Simulation summary

crystal & symmetry & system & method & remark & result & experiment \\
\hline
tetragonal Au2 Mg1 Mo1 & No. 123 & - & BLYP & - & ⟨v$_F$⟩ 5.451 10⁵ m/s & - \\
L10 CoPt & No. 123 & ε_[001] = -1%, uniaxial & DFT-r2SCAN & - & a-axis lattice constant 2.682 Å; unit-cell edge length c 3.693 Å; volumetric mass density 15.88 g/cc; average nearest-neighbour interatomic distance 2.647 Å; minimum distance from Pt to its nearest neighbors 2.647 Å; distance from Pt to its farthest first-shell neighbor 2.682 Å & unstrained CoPt (P4/mmm): a = 2.691, c = 3.684 Å (diffraction); unstrained CoPt (phase not stated): density = 15.7 g/cm³ (X-ray density) \\
trigonal Ag1 S2 Sc1 & No. 156 & - & SCAN & - & average electron effective mass 0.92 m_0 & - \\
monoclinic Ba2 H7 Tc1 & No. 8 & shear strain of +6.75% between the [001] and [010] directions & DFT-HSE06 & doubtful: the cell may not be fully relaxed; without LO-TO splitting & highest-frequency Γ mode without LO–TO splitting 1971 1/cm & - \\
hexagonal B2 Co3 Sc1 & No. 191 & - & DFT (LDA) & - & mean atomic volume 9.7 A^3/atom & volume = 10.27 Å³/atom (diffraction) \\
monoclinic Ba4 Ge1 S4 Se4 Si1 & No. 6 & - & vdW-DF2 & - & mean atomic volume 31.6 A^3/atom & - \\
orthorhombic B4 Hf1 Ta1 & No. 47 & - & DFT-HSE06 & - & calculated bandgap energy 0.00 eV & - \\
Ru4ZrGe3 & Im-3m & - & DFT-HSE06 & - & heat of formation -0.59 eV atom⁻¹ & - \\